Computed values

* In2NP (P3m1): PBE ρ 5.423 g/cc, average nearest-neighbor distance 2.298 Å, lattice parameter a 3.880 Å, lattice constant c 6.451 Å, average distance from the In site to its first coordination shell 2.286 Å
* cubic ZrO2 (Fm-3m), at 6 GPa: PBEsol volume per atom 10.6 Å³ per atom; vs lab value: ZrO2 (Fm-3m) at ambient pressure: volume 10.99 Å³/atom (diffraction)
* YTaCu2Si4 (P4mm): MACE-MPA-0 (machine-learned potential) frequency of the lowest Γ-point optical mode (negative values denote imaginary frequencies) 96.82 cm⁻¹
* 27R-silicon carbide (R3m), (0001)-plane biaxial strain: +2.4%, cell clamped out of plane: PBEsol reciprocal of the direction-averaged inverse hole effective mass 0.506 m₀, energy relative to the unstrained structure 21.32 meV atom⁻¹, average in-plane stress (σxx + σyy)/2 (tensile > 0) 13.13 GPa; vs lab value: unstrained SiC (phase not stated): hole mass 1 m_e
* Cd2SSe (R3m): r2SCAN bulk elastic modulus 56 GPa
* FeNi (C2/m), under uniaxial strain of -1.6% in the [001] direction: PBE magnetic moment 1.63 μ_B/atom; vs lab value: unstrained Fe0.5Ni0.5 (alloy, Fm-3m): saturation moment per atom 1.69 μB (experimental value quoted from Swartzendruber et al.)
* AlBN2 (Pmc2_1), under uniaxial strain of +1% in the [100] direction: HSE06@PBE calculated band gap Eg 5.59 eV
* MnSbSe2I (C2/m), antiferromagnetic order between adjacent (001) planes: LDA volume per atom 24.5 Å³ per atom; vs lab value: MnSbSe2I (C2/m): volume 27.15 Å³/atom (153 K, diffraction)
* Nb4HfN5 (I4/mmm), under uniaxial strain of -0.75% in the [001] direction: PBE density of states N(E) averaged over approximately EF ± 0.2 eV 0.384 states/eV per atom, energy relative to the unstrained structure 1.074 meV atom⁻¹, stress along the uniaxial loading direction (positive for tension) -3.854 GPa
* Ru5Nb2Ta2Ti (P4/mmm), (001)-plane biaxial strain: +3%, cell clamped out of plane: PET-MAD-S 1.6 (machine-learned potential) energy relative to the unstrained structure 32.47 meV atom⁻¹, average in-plane stress (σxx + σyy)/2 (tensile > 0) 10.72 GPa
* epsilon-FeSi-type nickel monosilicide: PBEsol density of states N(E) averaged over approximately EF ± 0.2 eV 0.349 states/eV per atom
* GaSe, sheet, on the lattice of GaTe: PBE+D3 calculated minimum direct band gap 0.988 eV
* TaWTe4 (P-6m2): r2SCAN density of states N(E) averaged over approximately EF ± 0.2 eV 0.479 states/eV per atom
* AgYSTe (Pmm2): PBEsol (remark: doubtful: the gap is so narrow that the bands may be inverted) reciprocal of the direction-averaged inverse hole effective mass 0.733 m₀
* VZr (Cmmm): r2SCAN (remark: doubtful) bulk elastic modulus 93 GPa
* SnGeO4 (Pmn2_1), [100] axis strained by +1.5%, remaining dimensions unchanged: PBE electron band mass 0.16 m₀